Calculated properties

[PBEsol+DMFT] Co2IrPd [P21/m]: maximum PM-phase persistent d-shell moment = 1.121 μ_B, maximum instantaneous local moment of a d shell = 1.728 μ_B, quasiparticle mass renormalisation = 2.422
[LAK] tetragonal InMn2Rh3 [P4/mmm], [001] axis strained uniaxially by -0.8%: net magnetization = 1.55 μB/atom
[r2SCAN meta-GGA] hexagonal MnO [P63mc]: net magnetization = 2.50 μB/atom
[r2SCAN meta-GGA] rhombohedral ordered Ba0.5Sr0.5Ni3 [R-3m]: calculated bandgap energy = 0.00 eV
[MACE-MPA-0 (machine-learned potential)] trigonal CdHg3Zn4Se8 [P3m1], +1.6% equibiaxial strain in (10-10), other strain components zero: strain-induced change in total energy = 4.478 meV atom⁻¹, ⟨σ∥⟩ (tension positive) = 1.601 GPa
[DFT (PBEsol)] trigonal Cd3Zn3S2Te4 [P3m1] (remark: without LO-TO splitting): highest optical phonon frequency at Γ = 307 cm-1
[WC] tetragonal MnFe5Pd2 [I4/mmm]: net magnetization = 2.12 μB/atom
[SevenNet-l3i5 (machine-learned potential)] TiMnSb [P4/nmm], +2.25% shear strain between [001] and [100]: strain-induced change in total energy = 0.274 meV atom⁻¹, shear stress = 0.220 GPa
[HISS] trigonal Ti2Sn2S7Se [P3m1], fixed Hf2Sn2S7Se cell: calculated Eg^dir = 1.394 eV
[HSE06 hybrid DFT] orthorhombic Cu2Ag6In [Immm]: DOS within ~0.2 eV of EF = 0.234 states/eV per atom
[MACE-MPA-0 (machine-learned potential)] hexagonal HfTi2C2 [P63/mmc]: c11 = 377.3 GPa, c12 = 97.41 GPa, c13 = 64.62 GPa, c33 = 246.4 GPa, c44 = -84.73 GPa
[HSE06 hybrid DFT] rhombohedral KRbSn2O3 [R-3m]: formation energy per atom = -1.45 eV/atom
[DFT (PBEsol)] IrBiTe [Pmn21]: formation energy per atom = -0.23 eV/atom
[PET-OMat-S (machine-learned potential)] Ba3Fe2PbO9 [P-3m1]: incompressibility = 105 GPa
[DFT (PBEsol)] hexagonal FeB [P-6m2], [1-100] axis strained uniaxially by +1.5%: cell volume per atom = 8.0 Å³/atom; vs experiment: unstrained FeB (Pnma): volume 8.23 Å³/atom (300 K, diffraction)
[PET-MAD-S 1.6 (machine-learned potential)] trigonal ScTiGeN [P-3m1]: c44 = 130.5 GPa, Poisson's ratio (Voigt–Reuss–Hill average) = 0.204, longitudinal sound velocity vl (polycrystalline) = 7.144 km s⁻¹, transverse elastic wave velocity in the polycrystal = 4.357 km s⁻¹, θD from the mean sound velocity = 595.8 K
[PET-OMat-S (machine-learned potential)] cubic Nb4Ti4Ru4Al3Ga [P-43m]: cell volume per atom = 15.8 Å³/atom
[mTASK] C8H18N2O4 [C2/m], at 1 GPa (remark: doubtful): hole effective mass (harmonic mean over directions) = 4.043 m_e
[DFT (PBEsol)] orthorhombic Cu5AuAg2In6Sn2 [Fmm2] (remark: doubtful): DOS within ~0.4 eV of EF = 0.300 states/eV per atom
[r2SCAN meta-GGA] tetragonal AgInSiSe4 [I-4]: cell volume per atom = 26.0 Å³/atom
[DFT-LDA] rhombohedral CaLa2SnO6 [R-3]: cell volume per atom = 13.9 Å³/atom
[optPBE-vdW] hexagonal ScV2 [P6/mmm], +2% (0001) biaxial strain (remark: doubtful): strain-induced change in total energy = 9.287 meV atom⁻¹
[r2SCAN meta-GGA] monoclinic Sr2MnO3 [C2/c], +1% (001) biaxial strain (remark: not the ground state): calculated bandgap energy = 1.15 eV
[HSE06 hybrid DFT] MgTiGa2 [P4/mmm]: formation energy per atom = -0.34 eV/atom
[r2SCAN+D3(BJ)] rhombohedral CuGeO3 [R3c]: DOS within ~0.2 eV of EF = 0.418 states/eV per atom, spin polarisation of the electronic states near the Fermi level = -100 %, largest single-site spin moment (m_max) = 0.660 μ_B
[TPSS] SrAgTeI [P4/nmm]: CBM effective mass = 0.26 m_e
[r2SCAN meta-GGA] orthorhombic Ni5In2 [Cccm], -1.5% (001) biaxial strain: length of lattice vector a = 6.183 Å, length of lattice vector b = 11.01 Å, c-axis lattice parameter = 5.380 Å, ρ = 9.484 g cm⁻³, average nearest-neighbor distance ⟨dNN⟩ = 2.454 Å, minimum distance from In to its nearest neighbors = 2.580 Å
[DFT (PBEsol)] hexagonal CoPtCu6 [P-6m2]: incompressibility = 186 GPa
[HLE17] wolframite-type InVO4 [P2/c]: calculated bandgap energy = 1.66 eV
[DFT (PBEsol)] CoI2, sheet: calculated bandgap energy = 0.00 eV
[HSE06 hybrid DFT] monoclinic Sn2H2Cl4 [P21/c], external pressure of 1.5 GPa: calculated Eg^dir = 4.256 eV, hole effective mass (harmonic mean over directions) = 1.394 m_e
[DFT (PBEsol)] Ag3Pt3NiSn [Amm2]: formation energy per atom = -0.08 eV/atom